First-principles data

Q: What does r2SCAN give for VCuZn6 (P4/mmm)?
A: The mass density is 7.849 g/cc, the average nearest-neighbour interatomic distance is 2.605 Å, the a-axis lattice constant is 3.949 Å, the c is 6.873 Å and the mean distance between the vanadium site and the 12 closest atoms is 2.693 Å.

Task: estimate the r2SCAN result for Ba2SrMgZn2Se6 (C2/m).
Answer: cell volume per atom 27.9 Å³/atom

Q: What does PBEsol give for SrTi$_{2}$Pt$_{2}$ (I4/mmm, tetragonal) (on the lattice of SrZr2Pt2)?
A: The 300 K lattice-scattering resistivity in the basal plane is 21.60 μΩ·cm, the c-axis ρ$_{e}$-ph at room temperature is 47.27 μΩ·cm, the total EPC strength λ is 0.236 and the conduction-electron mean free path at room temperature is 7.912 nm.

Q: What does r2SCAN give for Na2ThP2 (P-3m1) (+3% uniaxial strain along [0001]) (remark: without LO-TO splitting)?
A: The highest Γ-point phonon frequency is 267 cm^-1.

Q: What does LDA give for Y$_{2}$Ag$_{3}$ (I4/mmm, tetragonal) (on the lattice of Sc2Ag3)?
A: The density of states within about 0.2 eV of the Fermi energy is 0.618 states/eV per atom.

Task: estimate the PBEsol result for Ba2BiTaO6 (R-3).
Answer: wavenumber of the lowest-lying optical phonon at the Brillouin zone centre (negative if imaginary) 16.62 cm^-1, mean electronic dielectric constant ε$_{∞}$ 5.677, n$_{∞}$ (orientational average) 2.383 and birefringence (n$_{e}$ − n$_{o}$) -0.029

Task: estimate the PBEsol result for Sb$_{3}$GaAlN$_{5}$ (R3m, rhombohedral).
Answer: density of states within about 0.2 eV of the Fermi energy 0.294 states/eV per atom

Q: What does r2SCAN give for ScPdCu$_{3}$Ni (R3m, rhombohedral)?
A: The E$_{form}$ is -0.37 eV per atom.

Q: What does PBEsol+DMFT give for MgNi$_{2}$Al (P4/mmm, tetragonal)?
A: The largest lasting magnetic moment of any d shell in the paramagnetic regime is 0.058 Bohr magnetons, the instantaneous d-shell moment (maximum over sites) is 0.904 Bohr magnetons and the m*/m$_{band}$ is 1.211.

Task: estimate the LDA result for RbPbH2 (C2).
Answer: hole effective mass (harmonic mean over directions) 1.097 mₑ

Q: What does LDA give for In$_{2}$BiSe (R$\bar{3}$m, rhombohedral)?
A: The second-order elastic constant C$_{13}$ is 48.64 GPa, the second-order elastic constant C$_{33}$ is 76.69 GPa, the second-order elastic constant C$_{44}$ is 31.86 GPa, the ν (Hill average) is 0.344, the aggregate compressional wave velocity V$_{P}$ is 3.231 km s⁻¹ and the transverse wave speed c$_{T}$ in a polycrystalline solid is 1.574 km s⁻¹.

Q: What does GW (G0W0 from PBE) give for BeZnS2 (P-4m2) (at 3 GPa)?
A: The computed energy band gap is 4.19 eV.

Task: estimate the RPA@r2SCAN result for CuAuSn (F-43m).
Answer: E$_{form}$ -0.03 eV per atom

Task: estimate the PBEsol result for Ba2MgO3 (Immm) (remark: doubtful: two programs disagree under PBEsol).
Answer: cell volume per atom 16.6 Å³/atom

Q: What does HSE06 give for HfMn$_{3}$P$_{2}$ (I4mm, tetragonal)?
A: The density of states within about 0.2 eV of the Fermi energy is 0.289 states/eV per atom, the spin polarization around the Fermi energy is -27.27 % and the largest atomic spin magnetic moment is 4.131 Bohr magnetons.

In experiments on BiF3 (Fm-3m), the volume is 12.10 Å³/atom (295 K, diffraction).
Task: estimate the HSE06+D3 result for BiF3 (Cmcm).
Answer: cell volume per atom 13.7 Å³/atom

Task: estimate the r2SCAN result for Nb$_{2}$V$_{3}$Fe (R$\bar{3}$m, rhombohedral).
Answer: wavenumber of the lowest-lying optical phonon at the Brillouin zone centre (negative if imaginary) 142.3 cm^-1

Q: What does PBEsol give for Nb$_{5}$RuCN$_{5}$ (P3m1, trigonal)?
A: The density of states within about 0.4 eV of the Fermi energy is 0.524 states/eV per atom.

Task: estimate the PBEsol result for CaSc$_{2}$Pd$_{3}$ (P4/mmm, tetragonal) (remark: without LO-TO splitting).
Answer: highest Γ-point phonon frequency 245 cm^-1

Task: estimate the PBEsol result for Zn$_{2}$In (Cmcm, orthorhombic).
Answer: wavenumber of the lowest-lying optical phonon at the Brillouin zone centre (negative if imaginary) 28.60 cm^-1

Q: What does PBEsol give for Ca$_{2}$PtInN (P4/mmm, tetragonal)?
A: The bulk elastic modulus is 69 GPa.

Q: What does PET-OMat-S (machine-learned potential) give for Sc2InAlN4 (Cmmm)?
A: The polycrystalline shear modulus in the Voigt-Reuss-Hill approximation is 131.8 GPa, the VRH Young's modulus is 321.9 GPa, the ν (Hill average) is 0.222, the aggregate compressional wave velocity V$_{P}$ is 8.301 km s⁻¹, the transverse wave speed c$_{T}$ in a polycrystalline solid is 4.964 km s⁻¹ and the Debye characteristic temperature from elastic data is 731.6 K.

Q: What does r2SCAN give for Cd3Zn3S2Te4 (P3m1) (+1.12% shear strain between [1-100] and [0001])?
A: The computed direct band gap is 0.472 eV.

Q: What does MACE-MPA-0 (machine-learned potential) give for Fe$_{5}$Ru (C2/m, monoclinic)?
A: The wavenumber of the lowest-lying optical phonon at the Brillouin zone centre (negative if imaginary) is 131.3 cm^-1.